Q: What does DFT (r2SCAN) give for Ga [Cmce]?
A: The cell volume per atom is 19.2 Å³/atom.
Experimentally, it has a volume of 19.59 Å³/atom (diffraction).

Q: What does DFT (PBEsol) give for cubic antiperovskite IK3O?
A: The cell volume per atom is 29.2 Å³/atom.
Experiment gives it a volume of 29.49 Å³/atom (diffraction).

Task: estimate the PET-OMAD-S (machine-learned potential) result for Hf2Si [I4/mcm].
Answer: cell volume per atom 18.2 Å³/atom

Q: What does DFT (r2SCAN) give for CaNi2P2 [I4/mmm]?
A: The cell volume per atom is 14.1 Å³/atom.

Q: What does rigid-ion Morse (force field) give for MgO2Sr [P4/mmm]?
A: The cell volume per atom is 14.0 Å³/atom.

Q: What does GFN1-xTB (tight binding) give for Si5Sn [I-4m2]?
A: The cell volume per atom is 23.4 Å³/atom.

Task: estimate the DFT (r2SCAN) result for rhombohedral aluminum carbide [R-3m] (uniaxial strain ε = +0.8% along [0001]).
Answer: cell volume per atom 11.5 Å³/atom
In the lab, unstrained Al4C3 (R-3m) shows a volume of 11.42 Å³/atom (diffraction).

Q: What does GFN1-xTB (tight binding) give for zinc-blende boron nitride ((001) in-plane biaxial strain of +3%)?
A: The cell volume per atom is 6.1 Å³/atom.
When unstrained BN (F-43m) is measured, the volume is 5.91 Å³/atom (diffraction).